Computed values

Ti6In2Se [Fm-3m] by MACE-MPA-0+D3(BJ) (machine-learned potential) -> shear modulus (Hill average) 38.90 GPa, Young's modulus (Hill average) 105.4 GPa, elastic constant C11 150.4 GPa, elastic constant C12 105.9 GPa, elastic constant C44 56.52 GPa, highest zone-centre vibration of the computed cell 342.6 cm⁻¹
K2PbSeTe [P21/m] by r²SCAN+rVV10+SOC -> hole mass (harmonic mean over directions) 0.755 m_e
Hf3PdNiSi3 [Amm2], neutral Si-on-Pd antisite, 48-atom cell, from the pure elements by TM (remark: doubtful: it includes the strain energy of another functional's geometry) -> defect formation energy 0.96 eV
Ti₄RhAg, film, in (110) orientation,, roughly 8 Å in thickness, outermost Rh sites occupied by Au by LDA -> density of states within about 0.2 eV of the Fermi level 1.048 states/eV per atom, spin polarisation near the Fermi level 15.48 %, largest spin moment on one atom 0.554 μB
rhombohedral LiCaCl₃ [R3c], Sr_Ca center, 1 out of 6 by HSE06 -> theoretical widest gap near the Fermi level 7.075 eV, theoretical gap between filled and empty levels 7.075 eV
tetragonal Hf₃ZrO₈ [P4̄2m] by MACE-MPA-0 (machine-learned potential) (remark: doubtful: this method may have relaxed the cell to another structure than the given one) -> energy of formation -3.64 eV/atom
Cs2HfCl4Br2 [C2/m], (100) surface, 19.1 Å film by r2SCAN -> theoretical smallest direct gap 4.194 eV
La6Rh2CoPt [R3], Pd substituting for Rh (next to 1 Co and 6 La), 1 in 8 by optB88-vdW -> density of states within about 0.4 eV of the Fermi level 0.733 states/eV per atom
tetragonal GaAl₂BN₄ [I4̄] by WC -> mean electron mass 0.45 m_e
SrS2 [C2/c], neutral Sr vacancy, 24-atom cell by TASK (remark: doubtful: the moment doesn't fit the electron count, so bands are partly filled on this k-mesh) -> theoretical widest gap near the Fermi level 1.822 eV, theoretical gap between filled and empty levels 0.000 eV; vs measured: SrS2 (C2/c): band gap 2.47 eV (nanostructure, diffuse reflectance)
Au3InSb2 [I4/mmm] by HSE06 (remark: doubtful: it includes the strain energy of another functional's geometry) -> energy of formation -0.05 eV/atom
tetragonal ZrNiGe₂ [P4/nmm] by PBEsol -> density of states within about 0.4 eV of the Fermi level 0.636 states/eV per atom